Simulation summary

* Pb<sub>2</sub>SnZnSe<sub>4</sub> (lead tin zinc selenide) in No. 6: GLLB-SC calculated smallest direct gap 2.488 eV
* Y2ScInN in P4/mmm: PET-OMat-S (machine-learned potential) volume 20.9 Å³ per atom
* Co<sub>2</sub>Ag<sub>2</sub>Cu<sub>3</sub> intermetallic in No. 160: LDA (remark: doubtful: it includes the strain energy of another functional's geometry) energy of formation 0.29 eV per atom
* CaIrFeP<sub>2</sub> (calcium iridium iron phosphide) in No. 119: MACE-MPA-0 (machine-learned potential) lowest optical phonon at the zone centre (negative if imaginary) 134.2 cm⁻¹
* ordered Cd<sub>0.25</sub>Zn<sub>0.75</sub>Se<sub>0.25</sub>Te<sub>0.75</sub> in No. 38: Stillinger-Weber (force field) bulk modulus 64 GPa
* Ti<sub>2</sub>TaVN<sub>2</sub> (titanium tantalum vanadium nitride) in No. 99, -0.5% biaxial strain in the (100) plane: r²SCAN lattice constant c 7.436 Å, density 8.290 g/cm³, mean distance to the nearest neighbour 2.006 Å, shortest distance from Ta to its first shell of neighbours 2.085 Å, longest distance from Ta to its first shell of neighbours 2.085 Å, strain normal to the (100) plane 0.462 %
* CuBeSe<sub>2</sub> (copper beryllium selenide) in No. 122: EV93 density of states within about 0.2 eV of the Fermi level 0.701 states/eV per atom
* monoclinic Cr5Te8 in C2/m: HSEsol net moment 1.14 μB per atom [measured: CrTe1.6 (alloy, C2/m): saturation moment per atom 0.9231 μB (saturation magnetization)]
* Sr<sub>2</sub>Ag<sub>2</sub>CoO<sub>2</sub>Se<sub>2</sub> in No. 139: r²SCAN net moment 0.28 μB per atom
* ordered Ge<sub>0.5</sub>Si<sub>0.5</sub>O<sub>2</sub> in No. 109, -3% biaxial strain in the (001) plane: HSE calculated smallest direct gap 5.742 eV
* Sn<sub>2</sub>GePb<sub>5</sub> in No. 44: HSE (remark: doubtful: it includes the strain energy of another functional's geometry) energy of formation 0.22 eV per atom
* RbHgBr<sub>3</sub> (rubidium mercury bromide) in No. 221: r²SCAN volume 34.7 Å³ per atom
* Ni<sub>4</sub>Ag intermetallic in No. 87: SOGGA energy of formation 0.18 eV per atom
* Zn<sub>4</sub>TaNbO<sub>9</sub> (zinc tantalum niobium oxide) in No. 158: DD-r²SCANH calculated band gap 5.07 eV
* cubic CdS in No. 216, +1.5% shear strain between [110] and [001]: r²SCAN+D4 mean electron mass 0.15 electron masses [measured: unstrained CdS (P63mc): electron mass 0.2 m_e (300 K)]
* TaFe<sub>2</sub>B<sub>4</sub> (tantalum iron boride) in No. 71: WC (remark: doubtful: it includes the strain energy of another functional's geometry) energy of formation -0.55 eV per atom
* La2CoGa8 in P4/mmm, +1% uniaxial strain along [100]: r²SCAN density of states within about 0.4 eV of the Fermi level 0.384 states/eV per atom, energy relative to the unstrained cell 0.829 meV/atom, uniaxial stress, positive in tension 1.386 GPa
* CaCu<sub>2</sub>Al intermetallic in No. 166: RPA@r²SCAN energy of formation -0.22 eV per atom
* ordered MgMnS<sub>1.5</sub>Se<sub>0.5</sub> in No. 8, +2% uniaxial strain along [001]: M06-2X largest spin moment on one atom 4.553 μB
* TaMoCo<sub>8</sub>Al<sub>2</sub> intermetallic in No. 156: SevenNet-l3i5 (machine-learned potential) bulk modulus 202 GPa
* ordered AlTe<sub>0.5</sub>Se<sub>0.5</sub> in No. 187: MACE-MPA-0+D3(BJ) (machine-learned potential) elastic constant C44 10.54 GPa, Poisson's ratio (Hill average) 0.268
* ordered CsCaAs<sub>0.25</sub>P<sub>0.25</sub>Sb<sub>0.5</sub> in No. 39: GGA-PBEsol hole mass (harmonic mean over directions) 2.580 m_e
* Al<sub>2</sub>B<sub>4</sub>NAs<sub>5</sub> in No. 8: TASK hole mass (harmonic mean over directions) 0.305 m_e
* ordered PdGeTe<sub>0.5</sub>Se<sub>0.5</sub> in No. 4: PET-OMat-S (machine-learned potential) volume 20.4 Å³ per atom
* Ti<sub>4</sub>PtGa intermetallic in No. 97: PET-OMAD-S (machine-learned potential) (remark: without LO-TO splitting) top optical phonon 305 cm⁻¹
* Y<sub>3</sub>GaO<sub>6</sub> (yttrium gallium oxide) in No. 36, at 10 GPa: r²SCAN mean electron mass 0.52 electron masses
* NaAgCdSeS in No. 156, -1.5% uniaxial strain along [1-100]: r²SCAN mean transverse strain 0.521 %
* BaSr<sub>2</sub>Ti<sub>3</sub>O<sub>9</sub> (barium strontium titanium oxide) in No. 164, +2.4% uniaxial strain along [11-20]: r²SCAN energy relative to the unstrained cell 6.158 meV/atom, uniaxial stress, positive in tension 6.897 GPa
* MgScAlTe<sub>4</sub> (magnesium scandium aluminum telluride) in No. 82, +0.5% uniaxial strain along [110]: r²SCANh calculated smallest direct gap 2.583 eV
* CuAgPO<sub>3</sub> in No. 7: r²SCAN (remark: doubtful) mean electronic relative permittivity 4.438, long-wavelength refractive index (mean over directions) 2.107
* Sr<sub>2</sub>CoPd<sub>3</sub>Al<sub>4</sub> intermetallic in No. 115: r²SCAN (remark: doubtful) volume 19.8 Å³ per atom
* HfAuZn4 in P6/mmm, -1.6% uniaxial strain along [0001]: TPSS density of states within about 0.2 eV of the Fermi level 0.351 states/eV per atom